Computed values

Calculations on a (100)-oriented film of Mn1 Ta2 W1 (about 9 Å thick ({110} on the underlying cubic axes), with Re for the outermost Mn) with HSE12s+SOC yield a near-Fermi-level density of states (DOS, window half-width ≈ 0.2 eV) of 0.534 states/eV per atom.
Calculations on the (0001) surface of Ca3Sn (P63/mmc) (11.1 Å film) with r2SCAN+D3(BJ) yield a near-Fermi-level density of states (DOS, window half-width ≈ 0.2 eV) of 0.659 states/eV per atom.
Calculations on the (110) surface of HfRu2Ge (Fm-3m) (4.4 Å film) with BLYP yield a near-Fermi-level density of states (DOS, window half-width ≈ 0.2 eV) of 0.702 states/eV per atom.
Calculations on a (110)-oriented film of Ir1 Nb2 Pd1 (about 8 Å thick) with WC yield a near-Fermi-level density of states (DOS, window half-width ≈ 0.2 eV) of 0.912 states/eV per atom.
Calculations on S3 Zr2 (R-3, no. 148) with vdW-DF3-opt2 yield a near-Fermi-level density of states (DOS, window half-width ≈ 0.2 eV) of 0.452 states/eV per atom.
Calculations on the (001) surface of FeB-type HfSi (Pnma) (10.4 Å film) with DFT-r2SCAN yield a near-Fermi-level density of states (DOS, window half-width ≈ 0.2 eV) of 0.574 states/eV per atom.
Calculations on Cr1 Rh2(0001) surface (P6<sub>3</sub>/mmc, no. 194) (19.1 Å film) with r2SCAN+rVV10 yield a near-Fermi-level density of states (DOS, window half-width ≈ 0.2 eV) of 0.728 states/eV per atom.
With DFT-HSE06, we obtain for the (100) surface of Nb2S (C2/m) (13.6 Å film) a near-Fermi-level density of states (DOS, window half-width ≈ 0.2 eV) of 0.351 states/eV per atom.
With r2SCAN+rVV10, we obtain for Nb1 Pd1 Si1(10-10) surface (P-62m, no. 189) (9.2 Å film) a near-Fermi-level density of states (DOS, window half-width ≈ 0.2 eV) of 0.558 states/eV per atom.
With HISS, we obtain for Mn1 Nb4 Ta3(110) surface (P4/mmm, no. 123) (4.5 Å film) (remark: doubtful: the cells may be in different spin or electronic states, so their differences needn't come from the stated change) a near-Fermi-level density of states (DOS, window half-width ≈ 0.2 eV) of 0.666 states/eV per atom.
With N12, we obtain for In1 Pt1 Th1(10-10) surface (P-62m, no. 189) (13.0 Å film) a near-Fermi-level density of states (DOS, window half-width ≈ 0.2 eV) of 0.728 states/eV per atom.
With DFT-r2SCAN, we obtain for α-Po a near-Fermi-level density of states (DOS, window half-width ≈ 0.2 eV) of 0.557 states/eV per atom and a mean magnitude of the group velocity on the Fermi surface of 16.95 10⁵ m/s.
With DFT-PBEsol, we obtain for the (110) surface of Ti4MnRh3 (P4/mmm) (4.2 Å film) a near-Fermi-level density of states (DOS, window half-width ≈ 0.2 eV) of 0.907 states/eV per atom.
Calculations on Ti3Ru2Pt (P4/mmm) with HISS yield a near-Fermi-level density of states (DOS, window half-width ≈ 0.2 eV) of 0.501 states/eV per atom.
With r2SCAN+SOC, we obtain for the (010) surface of Y2CuAl3 (Cm) (4.4 Å film) (remark: doubtful) a near-Fermi-level density of states (DOS, window half-width ≈ 0.2 eV) of 0.671 states/eV per atom.
With r2SCAN+D3(BJ), we obtain for Ge2 Nb1 Ti2 (P4/mbm, no. 127) a near-Fermi-level density of states (DOS, window half-width ≈ 0.2 eV) of 0.449 states/eV per atom.
Calculations on the (10-10) surface of Zr3CoNi2Al3 (P-62m) (17.6 Å film) with MS-B86bl yield a near-Fermi-level density of states (DOS, window half-width ≈ 0.2 eV) of 0.759 states/eV per atom.
Calculations on Hf1 Po1 (P6<sub>3</sub>/mmc, no. 194) with HSEsol yield a near-Fermi-level density of states (DOS, window half-width ≈ 0.2 eV) of 0.278 states/eV per atom.
Calculations on Co2 Cu1 Ni2(10-10) surface (P-3m1, no. 164) (8.5 Å film) with DFT-r2SCAN yield a near-Fermi-level density of states (DOS, window half-width ≈ 0.2 eV) of 0.844 states/eV per atom, a spin polarization around the Fermi energy of -64.27 % and a largest single-site spin moment (m<sub>max</sub>) of 2.068 Bohr magnetons.
With v2-sregTM, we obtain for Al3 Pt2 Rh1(110) surface (P4/mmm, no. 123) (6.2 Å film) a near-Fermi-level density of states (DOS, window half-width ≈ 0.2 eV) of 0.461 states/eV per atom.
Experimentally, Co1 Fe1 (Pm-3m) has an ordered moment of 2.9 μB (for Fe, ordered alloy, neutron diffraction and magnetometer). Calculations on Co1 Fe1 (Pm-3m, no. 221) with DFT-HSE06 yield a near-Fermi-level density of states (DOS, window half-width ≈ 0.2 eV) of 0.137 states/eV per atom, a spin polarization around the Fermi energy of 51.55 % and a largest single-site spin moment (m<sub>max</sub>) of 3.289 Bohr magnetons.
Calculations on the (110) surface of Rh2Cu5 (C2/c) (8.3 Å film) with DFT (LDA) yield a near-Fermi-level density of states (DOS, window half-width ≈ 0.2 eV) of 1.159 states/eV per atom.
Calculations on Co1 Ir1(10-11) surface (R-3m, no. 166) (4.5 Å film) with HSE12 (remark: doubtful: the cells may be in different spin or electronic states, so their differences needn't come from the stated change) yield a near-Fermi-level density of states (DOS, window half-width ≈ 0.2 eV) of 0.363 states/eV per atom, a spin polarization around the Fermi energy of -2.70 % and a largest single-site spin moment (m<sub>max</sub>) of 2.328 Bohr magnetons.
Calculations on Mo8 Ru1(110) surface (I4/mmm, no. 139) (6.6 Å film) with r2SCAN+SOC yield a near-Fermi-level density of states (DOS, window half-width ≈ 0.2 eV) of 1.123 states/eV per atom.
Calculations on the (110) surface of Cu8Sb (I4/mmm) (11.0 Å film) with DFT-r2SCAN yield a near-Fermi-level density of states (DOS, window half-width ≈ 0.2 eV) of 0.295 states/eV per atom.
With DFT-PBEsol, we obtain for the (110) surface of BaAu2 (I41/amd) (4.7 Å film) (remark: doubtful: the k-mesh, or the interpolation on it, may be too coarse) a near-Fermi-level density of states (DOS, window half-width ≈ 0.2 eV) of 0.250 states/eV per atom.
When As1 Co1 Nd1 O1 (P4/nmm) is measured, the ordered moment is 1.39 μB (tetragonal ZrCuSiAs type, for Nd, 0.3 K, powder neutron diffraction). With DFT-PBEsol, we obtain for As1 Co1 Nd1 O1 (P4/nmm, no. 129) a near-Fermi-level density of states (DOS, window half-width ≈ 0.2 eV) of 1.895 states/eV per atom, a spin polarization around the Fermi energy of 87.83 % and a largest single-site spin moment (m<sub>max</sub>) of 2.865 Bohr magnetons.
Calculations on B1 Ru1(110) surface (I4<sub>1</sub>md, no. 109) (5.0 Å film) with DFT-HSE06 yield a near-Fermi-level density of states (DOS, window half-width ≈ 0.2 eV) of 0.257 states/eV per atom.
Calculations on Mo6 V1 (R-3m, no. 166) with r2SCAN+rVV10 yield a near-Fermi-level density of states (DOS, window half-width ≈ 0.2 eV) of 0.494 states/eV per atom.
Calculations on Al5 P1 Ru6(001) surface (Immm, no. 71) (6.3 Å film) with r2SCAN+D3(BJ)-ATM yield a near-Fermi-level density of states (DOS, window half-width ≈ 0.2 eV) of 0.880 states/eV per atom.
Calculations on the (100) surface of Sc5HfN4 (C2/m) (20.2 Å film) with DFT-PBEsol yield a near-Fermi-level density of states (DOS, window half-width ≈ 0.2 eV) of 0.447 states/eV per atom.
With vdW-DF-cx, we obtain for Co2 Fe3 Mn1(100) surface (Cmmm, no. 65) (7.9 Å film) a near-Fermi-level density of states (DOS, window half-width ≈ 0.2 eV) of 1.051 states/eV per atom, a spin polarization around the Fermi energy of -22.97 % and a largest single-site spin moment (m<sub>max</sub>) of 3.473 Bohr magnetons.